compound & symmetry & case & functional & result & experimental value \\
\hline
MnPo & P63/mmc & - & r2SCAN & shear modulus 20 GPa; modulus of elasticity in tension 52 GPa & - \\
monoclinic Pt3Ir2P10 & P21/c, No. 14 & temperature: 300 & Boltzmann equation in r2SCAN & average lattice thermal conductivity at 300 K (r2SCAN) 42.3 W/mK; smallest principal value of the lattice thermal conductivity tensor at 300 K from the Boltzmann transport equation with r²SCAN 30.95 W/mK; lattice thermal conductivity anisotropy ratio κ_max/κ_min at 300 K (BTE, r2SCAN) 1.60; mean fractional phonon linewidth at T = 300 K from r²SCAN Boltzmann transport calculations 0.22 %; relative coherence contribution to the lattice thermal conductivity at 300 K (BTE, r2SCAN) 0.28 % & - \\
cubic IrBaLiF6 & F-43m, No. 216 & - & r2SCAN & shear modulus 24 GPa; modulus of elasticity in tension 63 GPa & - \\
MgAl2S4 & Imma & - & r2SCAN, Reuss's bound at 300 K & bulk modulus in the Reuss approximation at T = 300 K from the r2SCAN meta-GGA 32.9 GPa & - \\
orthorhombic Ir2PtRbO6 & Cmmm, No. 65 & - & r2SCAN & enthalpy of formation -0.9 eV per atom & - \\
MoRuP8 & P-31c & no spin & r2SCAN & bulk modulus K 153 GPa & - \\
Ti4ON4 & I4/m & (100) surface & r2SCAN & work function Φ 3.9 eV & - \\
alpha-Ta2SrO6 & - & - & G0W0@r2SCAN, with spin-orbit coupling where it matters, at 300 K & G0W0 electron density-of-states effective mass 1.41 m₀ & - \\
cubic ordered Mg0.25Cd0.75 & Pm-3m, No. 221 & (1 1 0) surface & r2SCAN & specific surface energy 0.6 J/m² & - \\
tetragonal Al2GeTe & I-42d, No. 122 & - & r2SCAN+rVV10, quasi-harmonic to first order & thermal expansion coefficient along the c axis at 300 K calculated with r2SCAN 4.9 10⁻⁶/K & - \\
trigonal GeSiTe3 & P-31m, No. 162 & - & r2SCAN+D4 & bulk modulus K 28 GPa & - \\
tetragonal WUO6 & P4, No. 75 & - & r2SCAN+U & magnetic moment per atom 0.0 μB/atom & - \\
rhombohedral Au5Na3S4 & R-3m, No. 166 & - & HSE06 & calculated energy gap 3.2 eV & - \\
tetragonal Zr4N3 & P4/mmm, No. 123 & (0 0 1) surface & r2SCAN & specific surface energy 1.5 J/m² & - \\
TiNbRu2 & P4/mmm & (103) surface & PBEsol & specific surface energy 2.7 J/m² & - \\
Bi3SiS6 & Cmc21 & - & r2SCAN+rVV10 & V/N 25 Å3/atom & - \\
trigonal Sc2LuN2 & P-3m1, No. 164 & - & r2SCAN+D4 & enthalpy of formation -1.7 eV per atom & - \\
orthorhombic In2Se3 & Cmc21, No. 36 & - & HSE06 & calculated minimum direct energy gap 1.34 eV; calculated band gap in the presence of spin-orbit coupling 0.90 eV & In2Se3 (alpha, layered rhombohedral (3R), R3m): band gap = 1.4 eV (photoluminescence); In2Se3 (phase not stated): smallest direct gap = 1.42 eV (direct) \\
Ir6Ga2B & Fm-3m & - & r2SCAN+rVV10 & enthalpy of formation -0.2 eV per atom & - \\
orthorhombic HfSrO3 & Pnma, No. 62 & - & HSE06 & enthalpy of formation -3.5 eV per atom & formation enthalpy = -1784 kJ/mol, or -3.697 eV/atom (298 K, Kubaschewski's thermochemical tables) \\
orthorhombic GaVSi & Cmcm, No. 63 & - & r2SCAN+D4 & bulk modulus K 159 GPa & - \\
orthorhombic MnSc3C4 & Immm, No. 71 & - & r2SCAN & magnetic moment per atom 0.0 μB/atom & - \\
trigonal TaTiYO6 & P-3, No. 147 & - & r2SCANh & high-frequency dielectric constant 4.37; lowest zone-centre optical mode frequency 31 cm^-1; highest phonon frequency at Γ with the non-analytical term correction 776 cm^-1 & - \\
Al & Fm-3m & - & r2SCAN & magnetic moment per atom 0.0 μB/atom & - \\